DFT results

Task: estimate the DFT-LDA result for AgBC4N4 (space group P-43m).
Answer: average volume per atom 17.9 Å^3/atom

Q: What does SevenNet-0 (machine-learned potential) give for CoPt4Ni3Si4 (space group Pm) (-1.5% biaxial strain in the (001) plane)?
A: The average volume per atom is 12.8 Å^3/atom.

When CF4 (C2/c) at ambient pressure is measured, the volume is 13.28 Å³/atom (diffraction).
Q: What does PBEsol+D3 give for orthorhombic carbon tetrafluoride (space group No. 36) (at 3 GPa)?
A: The average volume per atom is 10.3 Å^3/atom.

Task: estimate the GGA-PBEsol result for orthorhombic magnesium zirconate (space group No. 38).
Answer: average volume per atom 14.0 Å^3/atom

Q: What does HSE12 give for tetragonal NaCa2GaO4 (space group No. 121)?
A: The average volume per atom is 15.0 Å^3/atom.

Q: What does r2SCAN meta-GGA give for monoclinic RbLiH2Br2Cl2 (space group No. 5) (-2.4% uniaxial strain along [010])?
A: The average volume per atom is 25.2 Å^3/atom.

Q: What does r2SCAN meta-GGA give for orthorhombic barium platinate (space group No. 63)?
A: The average volume per atom is 13.8 Å^3/atom.

Task: estimate the GGA-PBEsol result for tetragonal AlGeTaO6 (space group No. 102).
Answer: average volume per atom 10.0 Å^3/atom

Task: estimate the r2SCAN+rVV10 result for TaPt4S6Se4 (space group P3m1).
Answer: average volume per atom 20.3 Å^3/atom

Q: What does PET-OMat-S (machine-learned potential) give for orthorhombic TiAlO3 (space group No. 62)?
A: The average volume per atom is 9.3 Å^3/atom.

Task: estimate the SevenNet-l3i5 (machine-learned potential) result for rhombohedral ordered PbS0.5Te0.5 (space group No. 160).
Answer: average volume per atom 31.0 Å^3/atom

Q: What does r2SCAN meta-GGA give for Fe2P-type Pd2Ge?
A: The average volume per atom is 15.0 Å^3/atom.

Q: What does HSE06 hybrid DFT give for Zr3TiV2Ge4 (space group Amm2)?
A: The average volume per atom is 16.9 Å^3/atom.

Q: What does GGA-PBEsol give for tetragonal Mg4Pd3In (space group No. 123) (+1.2% uniaxial strain along [001])?
A: The average volume per atom is 16.9 Å^3/atom.

Task: estimate the MACE-MPA-0 (machine-learned potential) result for monoclinic TiVB6 (space group No. 8).
Answer: average volume per atom 8.2 Å^3/atom

Task: estimate the r2SCAN meta-GGA result for orthorhombic Pb4CdSe5 (space group No. 71).
Answer: average volume per atom 28.2 Å^3/atom